Calculated properties

According to PET-OMat-S (machine-learned potential), A15 Nb3Ge [Pm-3n, #223] has a volume of 17.3 Å³ per atom. When it is measured, the volume is 17.25 Å³/atom (diffraction).
According to DFT-PBE, AlGa3As2Sb2 [R3m, #160] has a volume of 27.0 Å³ per atom.
At the DFT-r2SCAN level, CuAu-ordered In0.5Ga0.5P [P-4m2, #115] shows a volume of 23.0 Å³ per atom.
According to DFT (LDA), Sr2HfNbO6 [P4/mmm] (+2.25% uniaxial strain along [110]) has a volume of 13.2 Å³ per atom.
At the PET-OMat-S (machine-learned potential) level, Pt3NiGeSi3 [Pm] shows a volume of 14.9 Å³ per atom.
According to PET-OMAD-S (machine-learned potential), HfSnO4 [Cmmm] (+1% biaxial strain in the (001) plane) has a volume of 12.5 Å³ per atom.
According to DFT-PBEsol, AlTi2O4 [Fd-3m, #227] (pressurized to 9 GPa) has a volume of 9.7 Å³ per atom.
According to DFT-PBEsol, GeTeO4 [Cmmm, #65] (pressurized to 15 GPa) has a volume of 11.1 Å³ per atom.
At the DFT-PBEsol level, PdK2Cl4 [P4/mmm, #123] shows a volume of 28.5 Å³ per atom. As measured, it has a volume of 28.77 Å³/atom (diffraction).
At the PW91 level, FeCoPtNi [Pmmm] (+2.4% biaxial strain in the (010) plane) shows a volume of 12.7 Å³ per atom.
According to DFT (LDA), PbAs2S2Te2 [R-3m, #166] has a volume of 24.5 Å³ per atom.
At the DFT-PBE level, rock-salt TaC [Fm-3m] shows a volume of 11.2 Å³ per atom. As measured, it has a volume of 11.04 Å³/atom (diffraction).
According to PET-OMat-S+D3(BJ) (machine-learned potential), LiGaSe2 [Fdd2] has a volume of 22.8 Å³ per atom. In experiments on LiGaSe2 (Pna21), the volume is 22.98 Å³/atom (diffraction).
At the DFT-PBE level, HfWSiGe [Pmmm] shows a volume of 16.6 Å³ per atom.
According to DFT-PBE, Al2In2As2SbP [P1, #1] (P1 atomic arrangement with 67% mixed pairs) has a volume of 27.1 Å³ per atom.
According to PET-MAD-S 1.6+D3(BJ) (machine-learned potential), ZnCd4MgTe6 [Cm, #8] ((001) biaxial strain, ε = -0.5%) has a volume of 33.0 Å³ per atom.
According to DFT-r2SCAN, L1₀-ordered AuAg has a volume of 17.4 Å³ per atom.
According to PET-OMAD-S (machine-learned potential), Mo4VSi10 [I4/mmm, #139] (pressurized to 5 GPa) has a volume of 12.8 Å³ per atom.
According to DFT (LDA), InSc2YN4 [I-4m2, #119] (-2% uniaxial strain parallel to [001]) has a volume of 12.0 Å³ per atom.
According to DFT-PBEsol, ordered Cd0.5Zn0.5Te [P-4m2, #115] has a volume of 31.0 Å³ per atom.
According to GFN1-xTB (tight binding), GeC [P63/mmc, #194] (remark: doubtful: it relaxed to a cell whose proportions differ from the given one's by over 8%) has a volume of 20.7 Å³ per atom.
At the WC level, fcc Pd shows a volume of 14.6 Å³ per atom. As measured, it has a volume of 14.71 Å³/atom (diffraction).
According to DFT-PBE, BaSrTi2O6 [P4/mmm] (+1.5% biaxial strain in the (001) plane) has a volume of 12.9 Å³ per atom.
According to DFT-PBEsol, ordered GaP0.8As0.2 [R3m, #160] has a volume of 20.6 Å³ per atom.
At the DFT-PBE level, TaLi2PO6 [R-3, #148] shows a volume of 9.1 Å³ per atom.
According to SevenNet-l3i5+D3(BJ) (machine-learned potential), ordered Mg0.5Zn0.5O [P-6m2, #187] has a volume of 11.3 Å³ per atom.
According to DFT-PBE, marcasite-type FeSe2 [Pnnm] (+3% uniaxial strain along [001]) (remark: doubtful) has a volume of 17.0 Å³ per atom. As measured, unstrained FeSe2 (Pnnm) has a volume of 16.52 Å³/atom (198 K, diffraction).
At the DFT-PBE level, HfOs [Pm-3m] (-1% biaxial strain in the (111) plane) shows a volume of 17.0 Å³ per atom. When unstrained HfOs (Pm-3m) is measured, the volume is 16.99 Å³/atom (diffraction).
According to PBE+D3(BJ), β-PbO has a volume of 19.4 Å³ per atom. In experiments on it, the volume is 19.08 Å³/atom (diffraction).
At the PET-OMAD-S (machine-learned potential) level, 2H-ZnS (-0.5% uniaxial strain parallel to [0001]) shows a volume of 19.2 Å³ per atom. As measured, unstrained ZnS (P63mc) has a volume of 19.81 Å³/atom (diffraction).
According to PET-OMat-S (machine-learned potential), VLi4H4 [I4/m, #87] (remark: not the ground state; doubtful: it relaxed to a cell whose proportions differ from the given one's by over 8%) has a volume of 9.5 Å³ per atom.
At the DFT-PBE level, zinc-blende GaP ((001) biaxial strain, ε = +1.2%) shows a volume of 21.1 Å³ per atom. In the lab, unstrained GaP (F-43m) shows a volume of 20.24 Å³/atom (diffraction).